First-principles data

2H-GeC, (0001) plane strained biaxially by +2% by PBEsol → a-axis lattice constant 3.293 Å, lattice constant c 5.288 Å, ρ 5.661 g cm⁻³, mean NN distance 1.995 Å, minimum first-shell distance around C 1.995 Å, largest C–ligand distance in the first coordination shell 2.009 Å
SrAlGeH (P3m1, No. 156), (0001) plane strained biaxially by +1% by PBEsol → a-axis lattice constant 4.272 Å, lattice constant c 4.797 Å, ρ 4.122 g cm⁻³, mean NN distance 2.132 Å, minimum first-shell distance around Sr 2.506 Å, largest Sr–ligand distance in the first coordination shell 2.506 Å; vs measured: unstrained SrAlGeH (P3m1): a = 4.242 Å (295 K, powder X-ray diffraction)
In2AlN3 (P-3m1, No. 164) by PBEsol → a-axis lattice constant 3.143 Å, lattice constant c 7.782 Å, ρ 7.447 g cm⁻³, mean NN distance 2.199 Å
ScInN2 (P4/mmm), at 3 GPa by PBEsol → a-axis lattice constant 3.205 Å, lattice constant c 4.582 Å, ρ 6.627 g cm⁻³, mean NN distance 2.266 Å, minimum first-shell distance around N 2.266 Å, largest N–ligand distance in the first coordination shell 2.291 Å
ScNi (Pm-3m, No. 221), under an applied pressure of 12 GPa by PBEsol → a-axis lattice constant 3.038 Å, ρ 6.140 g cm⁻³, mean NN distance 2.631 Å, minimum first-shell distance around Ni 2.631 Å, largest Ni–ligand distance in the first coordination shell 2.631 Å, volumetric change -8.083 %; vs measured: ScNi (Pm-3m) at ambient pressure: a = 3.171 Å (polycrystal, X-ray diffraction)
BeZnS2 (P3m1, No. 156), uniaxial [0001] strain of +1% by PBEsol → a-axis lattice constant 3.588 Å, lattice constant c 6.018 Å, ρ 3.427 g cm⁻³, mean NN distance 2.163 Å, minimum first-shell distance around Be 2.101 Å, largest Be–ligand distance in the first coordination shell 2.175 Å
GaAl2NP2 (P3m1, No. 156) by PBEsol → a-axis lattice constant 3.600 Å, lattice constant c 9.016 Å, ρ 3.276 g cm⁻³, mean NN distance 2.152 Å
Si by PBEsol → a-axis lattice constant 5.435 Å, ρ 2.324 g cm⁻³, mean NN distance 2.354 Å, closest interatomic contact involving silicon 2.354 Å; vs measured: a = 5.43 Å (298 K), density = 2.32 g/cm³ (diamond, 293 K)